DFT results

With r²SCAN, we obtain for IrPt3 in R-3m an average volume per atom of 15.0 Å^3/atom. Calculations on Mn2FePt in No. 119 with r²SCAN yield an average volume per atom of 13.8 Å^3/atom. Calculations on Ba2MnRuO6 in C2/m with r2SCAN+U yield an average volume per atom of 13.3 Å^3/atom. Calculations on La2Mg2Ru in No. 15 with r²SCAN yield an average volume per atom of 26.6 Å^3/atom. Calculations on PdC10N2H8Br2Cl2 in No. 2 with r2SCAN+rVV10 yield an average volume per atom of 13.6 Å^3/atom. In experiments on it, the volume is 14.00 Å³/atom (150 K, diffraction). With r²SCAN, we obtain for Pd3In2P in No. 63 an average volume per atom of 17.9 Å^3/atom. With r²SCAN, we obtain for Cs2TiO(P2O7) in Pnma an average volume per atom of 18.2 Å^3/atom. As measured, Cs2TiO(P2O7) (Pnma) has a volume of 17.80 Å³/atom (293 K, diffraction). With r²SCAN, we obtain for Ce2VO2Se2 in No. 12 an average volume per atom of 19.5 Å^3/atom. With r²SCAN, we obtain for ordered Mg0.5Zn0.5TiO3 in No. 146 an average volume per atom of 10.3 Å^3/atom. With r2SCAN+rVV10, we obtain for C14H12ClNO2 in No. 2 an average volume per atom of 9.4 Å^3/atom. With r²SCAN, we obtain for La8Sc2In in No. 12 an average volume per atom of 33.5 Å^3/atom. With r²SCAN, we obtain for CrMnRu4 in Amm2 an average volume per atom of 13.4 Å^3/atom.